Calculated properties

compound, space group, theory, remark, result, lab value
Li4VH4, "I4/m, no. 87", DFT (PBEsol), not the ground state, density ρ 1.627 g/cm^3; mean NN distance 1.916 Å; a 6.471 Å; unit-cell edge length c 4.033 Å; mean distance d_avg of the 4 nearest atoms from the V site 1.866 Å, -
B2 CoAl, Pm-3m, DFT (PBE), -, density ρ 6.156 g/cm^3; mean NN distance 2.469 Å; a 2.851 Å; shortest distance between cobalt and a neighbouring atom 2.469 Å, "density 6.1 g/cm³, a = 2.86 Å"
MnRu3, "Pmmm, no. 47", DFT (PBE), -, density ρ 11.15 g/cm^3; mean NN distance 2.624 Å; a 2.675 Å; b-axis length 3.749 Å; unit-cell edge length c 5.319 Å; mean distance d_avg of the 8 nearest atoms from the Ru site 2.657 Å, -
YPb3, Pm-3m, DFT (PBEsol), -, density ρ 10.69 g/cm^3; mean NN distance 3.392 Å; a 4.797 Å; mean distance d_avg of the 12 nearest atoms from the Y site 3.392 Å, a = 4.813 Å (experimental value quoted from Havinga et al. 1970)
GdNi2Si3, "P6/mmm, no. 191", DFT (PBEsol), -, density ρ 7.101 g/cm^3; mean NN distance 2.476 Å; a 5.074 Å; unit-cell edge length c 3.765 Å; mean distance d_avg of the 18 nearest atoms from the Gd site 3.082 Å, -
4H-CdI2, "P63mc, no. 186", PBE+D3(BJ), -, density ρ 5.727 g/cm^3; mean NN distance 2.998 Å; a 4.240 Å; unit-cell edge length c 13.64 Å; mean distance d_avg of the 3 nearest atoms from the I site 2.998 Å, "density 5.67 g/cm³, a = 4.24, c = 13.67 Å (Cd(OH)Cl type (C27))"
WRu2Co, "P4/mmm, no. 123", DFT (PBE), -, density ρ 13.70 g/cm^3; mean NN distance 2.667 Å; a 3.791 Å; unit-cell edge length c 3.754 Å; mean distance d_avg of the 12 nearest atoms from the W site 2.672 Å, -
Pb, Fm-3m, DFT (PBEsol), -, density ρ 11.51 g/cm^3; mean NN distance 3.484 Å; a 4.927 Å; mean distance d_avg of the 12 nearest atoms from the Pb site 3.484 Å, "density 11.3 g/cm³ (cubic close-packed), a = 4.949 Å (293 K)"